{"compound": "FeTaNbO6", "space_group": "Cm, #8", "method": "DFT-PBEsol", "formation energy [eV per atom]": -2.36}
{"compound": "ullmannite-type IrBiTe", "method": "DFT-r2SCAN", "average volume per atom [Å³ per atom]": 23.6}
{"compound": "Ge8S3Se4Te", "space_group": "Pm, #6", "method": "MS2", "calculated largest spacing between adjacent energy levels near the Fermi level [eV]": 0.976, "calculated ε(lowest unoccupied) − ε(highest occupied) [eV]": 0.976}
{"compound": "(1 1 0)-oriented Ta5VMo4 surface", "space_group": "P4/mmm, #123", "system": "9.0 Å thin film", "method": "DFT-HSE06", "WF [eV]": 4.76}
{"compound": "TiCu3AgAl", "space_group": "Amm2", "method": "PET-MAD-S 1.6 (machine-learned potential)", "formation energy [eV per atom]": -0.10}
{"compound": "LaPdSi", "space_group": "P63/mmc, #194", "system": "Sn substituting for Si, 1 out of 8", "method": "DFT-PBEsol", "electronic DOS in a window of about ±0.4 eV centered on the Fermi energy [states/eV per atom]": 0.794}
{"compound": "TiMo2Al2", "system": "slab cut parallel to the (100) plane, thickness t ≈ 10 Å (ordered-cell indices), Ge substitution at the outermost Al sites", "method": "HISS", "WF [eV]": 4.33}
{"compound": "(1 0 0)-oriented Na2CdSiSe4 surface", "space_group": "I-4, #82", "system": "10.0 Å thin film", "method": "HSEsol", "ionisation energy [eV]": 6.09}
{"compound": "SrVZnF6", "space_group": "P312, #149", "method": "HISS", "highest spin magnetic moment among all atomic sites [μB]": 2.466}
{"compound": "(1 0 0)-oriented BaPt2Al2 surface", "space_group": "P4/nmm, #129", "system": "8.9 Å thin film", "method": "rev-vdW-DF2", "remark": "doubtful: it includes the strain energy of another functional's geometry", "surface energy γ [J/m²]": 0.99}
{"compound": "T2-Ta5B2Si", "method": "DFT-r2SCAN", "electronic DOS in a window of about ±0.4 eV centered on the Fermi energy [states/eV per atom]": 0.306}
{"compound": "Sc2Se3", "space_group": "R-3, #148", "system": "Hf substituting for Sc (site 3 of 3), 1 out of 16", "method": "DFT-HSE06", "calculated largest spacing between adjacent energy levels near the Fermi level [eV]": 1.121, "calculated ε(lowest unoccupied) − ε(highest occupied) [eV]": 0.542, "highest spin magnetic moment among all atomic sites [μB]": 0.277, "measured": "undoped Sc2Se3 (Fddd): band gap = 2.13 eV"}
{"compound": "Zn2SeTe", "space_group": "I-42d", "system": "(110) surface, 18.6 Å film", "method": "DFT-HSE06", "calculated lowest direct bandgap [eV]": 2.453, "measured": "bulk ZnSe0.5Te0.5 (alloy, F-43m): band gap = 2.3 eV"}
{"compound": "Si6C5Ge", "space_group": "C222, #21", "system": "neutral missing C atom (site 2 of 3), 72-atom supercell", "method": "TASK", "calculated largest spacing between adjacent energy levels near the Fermi level [eV]": 0.320, "calculated ε(lowest unoccupied) − ε(highest occupied) [eV]": 0.320}
{"compound": "Cu2ZnI4", "space_group": "I-42m, #121", "method": "HISS", "calculated largest spacing between adjacent energy levels near the Fermi level [eV]": 3.597, "calculated ε(lowest unoccupied) − ε(highest occupied) [eV]": 3.597, "measured": "Cu2ZnI4 (I-42m): band gap = 3.1 eV (film, optical absorption)"}
{"compound": "Y10Ga3Bi3", "space_group": "P-62m", "system": "Lu substituting for Y (next to 3 Bi, 2 Ga and 10 Y), 1 in 20", "method": "DFT-PBEsol", "electronic DOS in a window of about ±0.4 eV centered on the Fermi energy [states/eV per atom]": 0.784}
{"compound": "LaPdP", "space_group": "P63/mmc", "system": "(11-20) surface, 4.2 Å film", "method": "SG4", "ionisation energy [eV]": 3.58}
{"compound": "LuScFe4C4", "space_group": "F222, #22", "method": "DFT-HSE06", "formation energy [eV per atom]": 0.26}
{"compound": "WAl", "space_group": "Fd-3m, #227", "method": "mBEEF", "electronic DOS in a window of about ±0.2 eV centered on the Fermi energy [states/eV per atom]": 0.244, "average Fermi velocity [10⁵ m/s]": 4.545}
{"compound": "Hf2ZrNbS8", "space_group": "P-3m1, #164", "method": "r²SCAN+D3(BJ)", "electronic DOS in a window of about ±0.4 eV centered on the Fermi energy [states/eV per atom]": 0.218}
{"compound": "SiC", "space_group": "R3m, #160", "system": "2D slab, 1 monolayer", "method": "HISS", "calculated bandgap [eV]": 3.68, "measured": "bulk SiC (6H, P63mc): band gap = 3.0 eV (300 K)"}
{"compound": "CsRb3Pd2H8", "space_group": "P-4, #81", "method": "SCAN", "remark": "doubtful: it includes the strain energy of another functional's geometry", "ΔH_mix relative to Cs2PdH4 (P42/mnm) and Rb2PdH4 (P42/mnm) [meV/atom]": 3.169}
{"compound": "MoAl5", "space_group": "P6322", "system": "W substituting for Al (site 3 of 3), 1 in 30", "method": "DFT-HSE06", "energy of substitution [eV]": 1.48}
{"compound": "HfCu2In", "system": "slab cut parallel to the (110) plane, approximately 9 Å thick, with Au on the outermost Cu sites", "method": "DFT-HSE06", "calculated bandgap [eV]": 0.00}